First-principles data

Q: What does r2SCAN give for Na$_{5}$Li$_{3}$Nb$_{8}$O$_{24}$ (space group R3, No. 146)?
A: The V/N is 11.6 A^3/atom.

Task: estimate the r2SCAN result for InNbO$_{3}$ (space group I4$_{1}$md, No. 109).
Answer: net spin moment 0.00 μ_B/atom

Q: What does r2SCAN give for NiPtCuAl (space group P4/nmm, No. 129)?
A: The net spin moment is 0.00 μ_B/atom.

Q: What does r2SCAN+rVV10 give for Mg$_{3}$Ga$_{4}$Se$_{4}$S$_{5}$ (space group P-3m1, No. 164)?
A: The V/N is 21.8 A^3/atom.

Q: What does r2SCAN give for CsLaMo$_{2}$O$_{8}$ (space group P4/nnc, No. 126)?
A: The net spin moment is 0.00 μ_B/atom.

Task: estimate the r2SCAN result for Re3Os4N (space group P-6m2).
Answer: phonon-limited electrical resistivity at 300 K in the lowest-resistivity direction 16.65 μΩ·cm, resistivity anisotropy ρ$_{max}$/ρ$_{min}$ 1.41, phonon-limited resistivity at 77 K from the Ziman formula (r2SCAN) 2.45 μΩ·cm, temperature coefficient of the phonon-limited resistivity at 300 K in r2SCAN 0.38 % per K, Drude mean free time of electrons at 300 K from the r2SCAN functional 7.3 fs and unscreened plasma frequency ω$_{p}$ from the r²SCAN functional 6.03 eV

Q: What does PBE give for ZrCu4Al (space group F-43m)?
A: The ΔE$_{f}$ is -0.19 eV/atom.

Q: What does r2SCAN with independent particles and HSE06's gap, where absorption reaches 1 per μm give for KCuZrS$_{3}$ (space group Cmcm, No. 63) (remark: by direct transitions alone, 0.05 eV above the indirect gap)?
A: The absorption onset (α = 1 μm⁻¹) is 1.54 eV.

Task: estimate the r2SCAN+rVV10 result for Ti$_{2}$COF (space group P3m1, No. 156).
Answer: ρ$_{calc}$ 4.35 g/cm3, energy relative to the most stable decomposition products 150 meV atom⁻¹, atomisation energy per atom 6.60 eV/atom and D(E$_{F}$) 0.39 per eV per atom

Task: estimate the r2SCAN result for Dy2Cu2As (space group P63/mmc).
Answer: ΔE$_{f}$ -0.82 eV/atom

Q: What does HSE06, on the structure from r2SCAN+rVV10, of the electrons alone, at long wavelengths give for TaB$_{2}$PO$_{8}$ (space group R3, No. 146)?
A: The refractive index n (HSE06) is 1.519 and the birefringence Δn calculated with HSE06 is 0.002.

Q: What does r2SCAN, with a core hole give for TiCH (space group F-43m, No. 216) (element: Ti)?
A: The average Ti 2p3/2 binding energy (core-hole method) is 454.12 eV and the ΔE$_{B}$ of Ti 2p3/2 (max − min over sites) is 0.00 eV.

Q: What does G₀W₀@r2SCAN (with r2SCAN's spin-orbit coupling added) give for double perovskite Ba$_{2}$ScSbO$_{6}$?
A: The calculated lowest direct G₀W₀ quasiparticle gap including SOC is 6.08 eV and the calculated E$_{g}$,dir − E$_{g}$ (G0W0+SOC) is 0.00 eV.

Task: estimate the r2SCAN+rVV10 result for KPd$_{2}$H$_{4}$ (space group I4/mmm, No. 139).
Answer: net spin moment 0.00 μ_B/atom

Q: What does r2SCAN give for Bi$_{2}$CdS$_{4}$ (space group C2/m, No. 12)?
A: The high-frequency dielectric constant ε$_{∞}$ is 9.58, the frequency of the lowest-lying optical mode is 8 cm^-1 and the highest Γ-point phonon frequency including LO–TO splitting is 300 cm^-1.

Task: estimate the r2SCAN+rVV10 result for layered Cs$_{3}$Sb$_{2}$I$_{9}$.
Answer: net spin moment 0.00 μ_B/atom

Q: What does DD-r2SCANH with spin-orbit coupling give for LiGe$_{2}$N$_{3}$ (space group Cmc2$_{1}$, No. 36)?
A: The calculated electronic band gap is 5.07 eV.
Experimentally, LiGe2N3 (Cmc21) has a band gap of 4.16 eV.

Task: estimate the r2SCAN+rVV10, from the Fermi surface result for hexagonal RhB.
Answer: mean intraband plasma frequency 4.88 eV

Task: estimate the r2SCAN result for Sr2H2Se (space group I4/mmm).
Answer: V/N 20.3 A^3/atom

Task: estimate the r2SCAN result for Mg3Pd4Tl (space group Im-3m).
Answer: planar-surface α$_{s}$ 25 %, plasmonic figure of merit −ε′/ε″ at 633 nm 1.51, 633 nm reflectivity 71 % and visible light transmittance of a film 10 nm thick 50 %

Q: What does LDA give for Re3Be2Al (space group P4/mmm)?
A: The TDDFT absorption depth at 30.4 nm is 60.6 nm, the TDDFT absorption depth at 58.4 nm is 7.5 nm, the TD-DFT reflectivity R at λ = 30.4 nm is 0.08 % and the TD-DFT reflectivity R at λ = 58.4 nm is 33.6 %.

Task: estimate the r2SCAN result for CsVWO$_{6}$ (space group Ima2, No. 46).
Answer: high-frequency dielectric constant ε$_{∞}$ 4.90, frequency of the lowest-lying optical mode -39 cm^-1, highest Γ-point phonon frequency including LO–TO splitting 979 cm^-1, highest principal index of refraction 2.31 and largest principal component of the Born dynamical charge on vanadium 7.63 e

Q: What does r2SCAN give for CdCN2 (space group R3m)?
A: The ρ$_{calc}$ is 4.02 g/cm3, the energy relative to the most stable decomposition products is 125 meV atom⁻¹ and the atomisation energy per atom is 4.46 eV/atom.

Q: What does HSE06 give for Rb$_{3}$Zn$_{3}$H$_{2}$F$_{7}$ (space group Pmmm, No. 47)?
A: The calculated lowest direct bandgap is 4.88 eV.

Task: estimate the r2SCAN result for Th$_{2}$AgSi$_{3}$ (space group P-6m2, No. 187).
Answer: ρ$_{calc}$ 8.50 g/cm3, energy relative to the most stable decomposition products -10 meV atom⁻¹, atomisation energy per atom 5.42 eV/atom and D(E$_{F}$) 0.34 per eV per atom

Q: What does r2SCAN give for chalcopyrite-type NaPN$_{2}$?
A: The maximum-to-minimum directional phonon thermal conductivity ratio at 300 K from the r²SCAN functional is 1.1, the r2SCAN phonon thermal conductivity κ$_{ph}$ in the direction of poorest heat conduction at 300 K is 16.68 W/m-K, the average frequency-normalised phonon linewidth at 300 K (Boltzmann transport, r2SCAN) is 1.3 %, the phonon thermal conductivity κ$_{ph}$ in the direction where it is highest, from the Boltzmann equation with r2SCAN at 300 K is 18.31 W/m-K, the thermal-conductivity-weighted median phonon mean free path at 300 K from r2SCAN BTE calculations is 68.9 nm and the mean κ$_{lat}$ at 300 K with no phonon–isotope scattering (r2SCAN phonon BTE) is 17.77 W/m-K.

Q: What does r2SCAN+rVV10 give for SrCaInN (space group P4/nmm, No. 129)?
A: The ρ$_{calc}$ is 4.60 g/cm3, the energy relative to the most stable decomposition products is 203 meV atom⁻¹, the atomisation energy per atom is 3.50 eV/atom and the D(E$_{F}$) is 0.35 per eV per atom.

Task: estimate the r2SCAN result for PdSn (space group Pnma, No. 62).
Answer: planar-surface α$_{s}$ 38 %, plasmonic figure of merit −ε′/ε″ at 633 nm 0.21, 633 nm reflectivity 62 % and visible light transmittance of a film 10 nm thick 20 %

Task: estimate the r2SCAN result for SrAgP (space group P63/mmc).
Answer: electron DOS mass 0.91 m₀, m*$_{e}$ along the lightest axis 0.39 m₀, maximum directional electron effective mass 1.63 m₀, splitting between the lowest and next conduction bands at the conduction band minimum 0.58 eV, m*$_{DOS}$,h 0.40 m₀ and m$_{h}$* along the lightest direction 0.14 m₀

Task: estimate the optB86b-vdW result for LiOs$_{2}$O$_{2}$Br$_{4}$ (space group Cm, No. 8).
Answer: ρ$_{calc}$ 6.86 g/cm3 and D(E$_{F}$) 0.407 per eV per atom

Task: estimate the r2SCAN result for BaCrH$_{4}$ (space group P4/mmm, No. 123).
Answer: V/N 12.1 A^3/atom

Task: estimate the optB86b-vdW result for W2Se3S (space group P-6m2).
Answer: ΔE$_{f}$ -0.63 eV/atom